Calculated properties

crystal; symmetry; case; method; result; expt.
Sr2CdO3; Imm2, No. 44; +1.6% equibiaxial strain in (001); GGA-PBEsol; lowest optical phonon at the zone centre (negative if imaginary) 15.43 cm⁻¹; -
Mo2Si3C5; R3m; -; PET-OMat-S (machine-learned potential); lowest optical phonon at the zone centre (negative if imaginary) 61.13 cm⁻¹; -
AgYScAl; F-43m, No. 216; -; HSE06 hybrid DFT; lowest optical phonon at the zone centre (negative if imaginary) 86.11 cm⁻¹; -
AlNbO4 (aluminum orthoniobate); I-4m2, No. 119; -; GGA-PBEsol; "lowest optical phonon at the zone centre (negative if imaginary) 168.9 cm⁻¹; mean lattice thermal conductivity at 300 K 14.14 W/(m K); lattice thermal conductivity across the c axis at 300 K 16.64 W/(m K); lattice thermal conductivity along the c axis at 300 K 9.157 W/(m K); mean lattice thermal conductivity at 300 K with a single isotope of each element 14.15 W/(m K); mean electronic relative permittivity 4.991"; AlNbO4 (C2/m): thermal conductivity 2 W/(m K) (polycrystal, 90.6% dense, 298 K, laser flash with DSC heat capacity)
Ba2PI; R3m; -; PET-OMAD-S (machine-learned potential); "lowest optical phonon at the zone centre (negative if imaginary) 49.43 cm⁻¹; mean lattice thermal conductivity at 300 K 0.965 W/(m K); lattice thermal conductivity across the c axis at 300 K 1.158 W/(m K); lattice thermal conductivity along the c axis at 300 K 0.577 W/(m K); mean lattice thermal conductivity at 300 K with a single isotope of each element 0.966 W/(m K)"; -
BaGeAs2O8; C2/m; -; HSE06 hybrid DFT; lowest optical phonon at the zone centre (negative if imaginary) 54.66 cm⁻¹; -
In2GaP2As; Cm; -; GGA-PBEsol; "lowest optical phonon at the zone centre (negative if imaginary) 57.80 cm⁻¹; mean lattice thermal conductivity at 300 K 22.59 W/(m K); mean lattice thermal conductivity at 300 K with a single isotope of each element 22.74 W/(m K)"; -
Cu3Au-type Pt3In; -; +0.75% [111] uniaxial strain; optB88-vdW; lowest optical phonon at the zone centre (negative if imaginary) 90.58 cm⁻¹; -
Ni5AuSn6; R-3; -2.25% biaxial strain in the (0001) plane, other dimensions held; SevenNet-l3i5 (machine-learned potential); lowest optical phonon at the zone centre (negative if imaginary) 49.78 cm⁻¹; -
ZrTi2Pd3Zn6; Imm2, No. 44; -; GGA-PBEsol; lowest optical phonon at the zone centre (negative if imaginary) 35.74 cm⁻¹; -
CsAlSe3; Cc; +1.6% biaxial strain in the (001) plane; HSE06 hybrid DFT; lowest optical phonon at the zone centre (negative if imaginary) 18.64 cm⁻¹; -
CsCuC2; P4/mmm, No. 123; -; vdW-DF3-opt2; lowest optical phonon at the zone centre (negative if imaginary) 27.29 cm⁻¹; -
K2AcLaSe4; P2/m, No. 10; -; GGA-PBEsol; "lowest optical phonon at the zone centre (negative if imaginary) 50.31 cm⁻¹; mean electronic relative permittivity 5.264; long-wavelength refractive index (mean over directions) 2.294"; -
BaFe2C2; I4/mmm, No. 139; +1.5% equibiaxial strain in (001); HSE06 hybrid DFT; lowest optical phonon at the zone centre (negative if imaginary) 85.99 cm⁻¹; -
Pb2Cd2S3Se; R-3m; +2.4% shear strain between [1-100] and [0001]; GGA-PBEsol; lowest optical phonon at the zone centre (negative if imaginary) 45.74 cm⁻¹; -
GeC (germanium carbide); R-3m, No. 166; -1.5% equibiaxial strain in (0001); r2SCAN meta-GGA; "lowest optical phonon at the zone centre (negative if imaginary) 142.2 cm⁻¹; mean lattice thermal conductivity at 300 K 170.2 W/(m K); lattice thermal conductivity across the c axis at 300 K 182.9 W/(m K); lattice thermal conductivity along the c axis at 300 K 144.7 W/(m K); mean lattice thermal conductivity at 300 K with a single isotope of each element 271.2 W/(m K)"; -